DFT results

crystal  space group  system  method  remark  result  measured
tetragonal Al2La3O7  I4/mmm  point defect Sn_Al, 1 out of 8  optB88-vdW  doubtful: it includes the strain energy of another functional's geometry  substitution energy 7.94 eV  -
h-BN  P6_3/mmc  free-standing 2D crystal, 1 monolayer  rev-vdW-DF2  -  ionization energy 5.97 eV  -
orthorhombic GeNiPd5Si2(010) surface  Amm2  11.3 Å thick layer  HSE  -  theoretical band gap 0.00 eV  -
SiO2  I-42d  Pt substituting for Si, 1 in 16  GGA-PBEsol  -  net spin moment of the cell 2 μB; largest spin moment on one atom 0.766 μB  -
tetragonal Ni3Sn  I4/mmm  point defect Bi_Sn, 1 out of 8  DFT-LDA  -  density of states within about 0.4 eV of the Fermi level 0.973 states/eV per atom  -
tetragonal BaCu2P2(100) surface  P4/nmm  8.5 Å thick layer  HSE  doubtful: it includes the strain energy of another functional's geometry  surface energy 0.72 J/m²  -
Pb3SnSe3Te  Amm2  neutral Te vacancy, 32-atom cell, from the pure elements  GGA-PBEsol  -  formation energy 2.03 eV  -
tetragonal Ni4P2Ta  P4_2/mnm  -  GGA-PBEsol  -  lowest optical phonon at the zone centre (negative if imaginary) 94.27 cm⁻¹  -
cubic F6NaRb2Rh(110) surface  Fm-3m  6.0 Å thick layer  N12  doubtful: it includes the strain energy of another functional's geometry  surface energy 0.39 J/m²  -
hexagonal Au2Nb  P6/mmm  -  r²SCAN  -  density of states within about 0.2 eV of the Fermi level 0.285 states/eV per atom; mean Fermi velocity 6.601 10⁵ m/s  -
alpha-NbO2  I4_1/a  -  r²SCAN  -  lattice constant a 13.73 Å; lattice constant c 5.990 Å  a = 13.698, c = 5.976 Å (diffraction)
SrCu2In5  C2/m  (001) surface, 4.0 Å film  BEEF-vdW  -  work function 4.23 eV  -
normal spinel Al2MgO4  -  point defect Zn_Mg, 1 out of 8  GW (G0W0@r2SCAN)  -  theoretical widest gap near the Fermi level 7.896 eV; theoretical gap between filled and empty levels 7.896 eV  -
tetragonal Al2MoNb  P4mm  -  HISS  -  theoretical band gap 0.00 eV  -
tetragonal C2SiTi(100) surface  P-4m2  7.9 Å thick layer  HSE12s  -  theoretical smallest direct gap 1.172 eV  -
monoclinic Ga2InSeTe2  Cm  free-standing 2D crystal, 1 monolayer  PBEsol+D3  -  ionization energy 5.12 eV  -